Computed values

r2SCAN meta-GGA gives KCuFe2S4 [Pc] a cell volume per atom of 21.5 A^3/atom.
r2SCAN meta-GGA gives GdRhC6 [P-62m] (remark: the magnetic order is undecided) a magnetization M of 0.00 μB/atom.
r2SCAN+U gives Na4Li6Cr5F24 [P-4] a theoretical band gap E_g of 2.93 eV.
r2SCAN meta-GGA gives Gd2O2Se [P-3m1] a volumetric mass density of 7.83 g/cm³, an E_hull (compound itself excluded from the hull) of -105 meV per atom and an atomisation energy per atom of 6.59 eV/atom.
In experiments on SrI2 (Pbca), the density is 4.55 g/cm³ and the cohesive energy is 234.3 kcal/mol (298 K). r2SCAN+rVV10 predicts that SrI2 [Pnma] has a volumetric mass density of 4.11 g/cm³, an E_hull (compound itself excluded from the hull) of 23 meV per atom and an atomisation energy per atom of 3.54 eV/atom.
HSE06 hybrid DFT predicts that alpha-Li5GaO4 has a theoretical band gap E_g of 5.71 eV.
DFT (PBE) predicts that MnSb2 [I4/mcm] has a cell volume per atom of 21.1 A^3/atom.
r2SCAN meta-GGA predicts that RbFe2S3 [Cmcm] has a volumetric mass density of 3.35 g/cm³, an E_hull (compound itself excluded from the hull) of -41 meV per atom and an atomisation energy per atom of 4.09 eV/atom.
HSE06 hybrid DFT predicts that BaSrSbH [Cmcm] has an E_f of -0.94 eV/atom.
HSEsol predicts that Cs2AgBi [Cmme] has a magnetization M of 0.00 μB/atom.
DD-r2SCANH with spin-orbit coupling gives LiCu3S2 [P21] a DD-r²SCANH direct–fundamental gap difference E_g,dir − E_g of 0.02 eV.
r2SCAN+rVV10 gives Fr3AlCl6 [P42/m] a magnetization M of 0.00 μB/atom.
r2SCAN+rVV10 gives NaAu3S2 [Ibam] a cell volume per atom of 22.5 A^3/atom.
r2SCAN meta-GGA predicts that Ba2PdCu3 [P6/mmm] has a volumetric mass density of 6.39 g/cm³, an E_hull (compound itself excluded from the hull) of 58 meV per atom, an atomisation energy per atom of 3.48 eV/atom and a Fermi-level density of states of 0.38 per eV per atom.
r2SCAN meta-GGA predicts that PdPtF6 [R-3] has an E_f of -1.52 eV/atom.
r2SCAN+rVV10 gives EuYBi [I4/mmm] a cell volume per atom of 32.7 A^3/atom.
r2SCAN meta-GGA predicts that MnPtAs [F-43m] has a maximum magnetic moment on an individual atom of 4.02 μB, a magnetisation μ_0M of 0.89 T, an abs((N_↑ − N_↓)/(N_↑ + N_↓)) at E_F of 51 % and a min(E_non-FM) − E_FM of 108.2 meV per magnetic atom.
r2SCAN meta-GGA predicts that NiAsP [P21] has a theoretical band gap E_g of 0.00 eV.
HSE06 hybrid DFT gives CsLi2SbS4 [I-42m] a theoretical min. direct gap of 3.37 eV.
DD-r2SCANH with spin-orbit coupling gives Ba2Zn3As2O2 [I4/mmm] a DD-r²SCANH direct–fundamental gap difference E_g,dir − E_g of 0.11 eV.
r2SCAN meta-GGA gives BaFeO3 [P63mc] an E_f of -2.24 eV/atom.
DFT (PBE) gives Ta3Nb3InSn [R3] an E_f of -0.01 eV/atom.
r2SCAN meta-GGA gives Ba3MgSi2O8 [P-3m1] a volumetric mass density of 5.18 g/cm³, an E_hull (compound itself excluded from the hull) of 5 meV per atom and an atomisation energy per atom of 6.07 eV/atom.
DFT (PBE) predicts that KAlS2 [C2/c] has a cell volume per atom of 28.2 A^3/atom.
In the lab, NaNbO2 (P63/mmc) shows a volume of 11.01 Å³/atom (diffraction). r2SCAN+rVV10 gives NaNbO2 [P63/mmc] a cell volume per atom of 10.8 A^3/atom.
r2SCAN+U predicts that NaMn2F7 [C2/c] has a cell volume per atom of 14.5 A^3/atom.
DFT (PBE) gives LiCa2IO6 [R-3] a volumetric mass density of 4.24 g/cm³, an E_hull (compound itself excluded from the hull) of -111 meV per atom and an atomisation energy per atom of 4.34 eV/atom.
r2SCAN+rVV10 predicts that PbTcI2Cl4 [P-1] has a volumetric mass density of 4.86 g/cm³ and an atomisation energy per atom of 3.12 eV/atom.
Measurements on Lu2O3 (bixbyite, Ia-3) find a density of 9.426 g/cm³. DFT (PBE) predicts that Lu2O3 [Pbcn] has a volumetric mass density of 9.80 g/cm³, an E_hull (compound itself excluded from the hull) of 69 meV per atom and an atomisation energy per atom of 7.00 eV/atom.
r2SCAN meta-GGA gives Hf4Mn5Fe3 [Amm2] a volumetric mass density of 10.58 g/cm³, an E_hull (compound itself excluded from the hull) of 60 meV per atom, an atomisation energy per atom of 4.79 eV/atom and a Fermi-level density of states of 0.51 per eV per atom.
r2SCAN+rVV10 gives Fr4Sb2S5 [P2/c] an E_f of -1.02 eV/atom.
HSE06 hybrid DFT gives antifluorite K2Se a theoretical band gap E_g of 3.06 eV.